DFT results

- Pt5CuP (space group P4/mmm), -1.2% uniaxial strain along [100]: BEEF-vdW theoretical band gap 0.0 eV
- Mn2CoFe3 (space group Cmmm): PBEsol+SOC theoretical band gap 0.0 eV
- AuCuO (space group P21/m): HSE06 hybrid DFT theoretical band gap 1.4 eV
- AgNCO (space group R3m): DD-RSH-CAM theoretical band gap 5.5 eV
- Co7SnAl4 (space group P-3m1): HSEsol theoretical band gap 0.0 eV
- La2Pd3CuGa4 (space group P-4m2), -1.6% uniaxial strain along [100]: PBEsol+DMFT theoretical band gap 0.0 eV
- Rh4Co5Ni (space group P-6m2): MS-B86bl theoretical band gap 0.0 eV
- GdGaO3 (space group Pm-3m), on the lattice of LaGaO3: HSE06 hybrid DFT theoretical band gap 4.0 eV
- Fe5Al3 (space group Cmmm): WC theoretical band gap 0.0 eV
- Ba4Sb2S (space group I4/mmm): DFT-LDA theoretical band gap 0.5 eV
- Hf2InGe (space group P4/mmm): MS1 theoretical band gap 0.0 eV
- C22H25Br2NO2S2Si (space group P-1): rVV10 theoretical band gap 1.6 eV
- ScZrBi (space group P4/nmm): HSE06 hybrid DFT theoretical band gap 0.0 eV
- fergusonite LaNbO4 (space group C2/c): r2SCAN meta-GGA (remark: doubtful: the cell's symmetry or starting geometry may have kept it from a lower structure) theoretical band gap 4.7 eV; vs lab value: band gap 4.35 eV (monoclinic fergusonite, powder, UV-vis diffuse reflectance)
- MgAu5Ag2 (space group I4/mmm): WC theoretical band gap 0.0 eV
- ScSbSeTe2 (space group R-3m): HSE06+D3(BJ) theoretical band gap 0.0 eV